SrSiH (space group R-3m); anisotropic Eliashberg theory in r2SCAN; superconducting temperature by anisotropic Eliashberg theory in r2SCAN 0.3 K
YTaO4 (space group Cmc2_1); DFT (r2SCAN); net moment 0.00 μB/atom
Na3PO4 (space group P42/m); a learned potential, harmonic, on a structure that the potential relaxed and DFT didn't; lowest optical phonon at Γ (negative if imaginary) by a learned potential 26 cm⁻¹; highest phonon at Γ without the LO shift by a learned potential 1096 cm⁻¹; lowest phonon among the waves that double the cell (negative if imaginary) by a learned potential 16 cm⁻¹; top of the phonon spectrum by a learned potential 1131 cm⁻¹
K2CuTaO4 (space group P4/mmm); hybrid DFT (HSE06); theoretical band gap 3.16 eV
Sr3SnSeS3 (space group Cm), carriers: both; HSE06 with spin-orbit coupling where it matters; mean electron mass 0.23 m_e
CaZrPt (space group F-43m); DFT (r2SCAN); density 7.37 g/cm³; energy above competing phases 349 meV/atom; cohesive energy 4.97 eV/atom; states at Fermi level 1.02 per eV per atom
Ti2NH3 (space group P-3m1); DFT (r2SCAN); volume 6.8 Å³/atom
Ti6PbSb (space group Pm-3); DFT (r2SCAN); volume 18.3 Å³/atom
MAX-phase Nb2GaC; phonons alone in r2SCAN, at 300 K; mean free path of electrons at 300 K in r2SCAN 6.0 nm
RbMoO3F (space group P2); DFT (r2SCAN); volume 17.2 Å³/atom
EuZnCl4 (space group I4_1/a); time-dependent LDA; main peak of electron energy loss by TDDFT 22.0 eV
PdOsSb2Se2 (space group P2_1); DFT-PBEsol; energy of formation -0.30 eV/atom
Ag2Te (space group Cmcm); DFT (r2SCAN); electronic permittivity by r2SCAN 8.83; vs experiment: Ag2Te (α, monoclinic, P21/c): electronic permittivity 16
SrB6O10 (space group P1); r2SCAN+rVV10; volume 10.6 Å³/atom
ZrP2O6F2 (space group P-3m1); DFT (r2SCAN); electronic permittivity 2.72
YMgSnH (space group P-6m2); DFT (r2SCAN); mean electron mass 0.30 m_e
Ba2CdCl6 (space group P-62m); r2SCAN+rVV10, for one domain at 0 K; size of the longitudinal piezoelectric coefficient d along c 0.0 pC/N
Ag2ScInF12 (space group P-1); hybrid DFT (HSE06); theoretical least direct gap 2.64 eV
MgRh2Tl (space group Fm-3m); DFT-PBEsol; phonon-limited resistivity at 300 K along the best direction 5.27 μΩ cm; ratio of the highest to the lowest resistivity by direction 1.00; phonon-limited resistivity at 77 K by Ziman's formula 0.94 μΩ cm; rise of the phonon-limited resistivity with temperature at 300 K 0.35 % per K; Drude lifetime of the electrons at 300 K 36.0 fs; plasma energy in PBEsol 5.08 eV
KRhAs (space group P4/nmm); r2SCAN+rVV10; energy of formation -0.59 eV/atom
LiBiSe2 (space group P3m1); DFT (r2SCAN); electronic permittivity 8.91; lowest optical vibration at Γ 62 cm⁻¹; highest vibration at Γ, with the longitudinal shift 378 cm⁻¹; mean frequency of the polar vibrations 67 cm⁻¹
Li5Zn2Al5H4 (space group R-3m); r2SCAN+rVV10; volume 11.7 Å³/atom
V2CN (space group P63/mmc); DFT (r2SCAN); theoretical band gap 0.00 eV
OsB2 (space group P6_3/mmc), wavelength: 208, thickness: 10; r2SCAN, from the optical spectrum; plasma energy of the free electrons 3.95 eV
MgWN2 (space group P63/mmc), temperature: 300; Boltzmann equation in r2SCAN; mean lattice thermal conductivity in r2SCAN at 300 K 77.9 W/(m K); lattice thermal conductivity in its worst direction at 300 K by the Boltzmann equation in r2SCAN 40.14 W/(m K); ratio of the best direction's lattice thermal conductivity to the worst's at 300 K by the Boltzmann equation in r2SCAN 2.41; mean width of the phonons, as a share of their frequency, at 300 K by the Boltzmann equation in r2SCAN 0.4 %; share of the lattice thermal conductivity that is tunnelling between modes at 300 K by the Boltzmann equation in r2SCAN 0.0 %
ScAlCO (space group R-3m); hybrid DFT (HSE06); energy of formation -1.84 eV/atom
KAg3Se2 (space group C2/m); HSE06 with spin-orbit coupling; theoretical band gap 0.75 eV; vs experiment: band gap 1.0 eV (powder, UV-vis spectroscopy)
MnNiGe (space group F-43m); DFT (r2SCAN); energy of formation -0.25 eV/atom
MgZnAsF (space group Cmcm); r2SCAN+rVV10; volume 17.9 Å³/atom
BaAu2Si2 (space group I4/mmm); DFT (r2SCAN); energy of formation -0.47 eV/atom
V2Pd (space group Fmmm); DFT (r2SCAN); mean absorption of a small sphere in water from 700 to 1350 nm 3.7 μm² per μm³; mean absorption of a small sphere in water from 400 to 700 nm 9.7 μm² per μm³
ScPt2Ga (space group P63/mmc); phonons alone in PBEsol, at 300 K; mean free path of electrons at 300 K 5.6 nm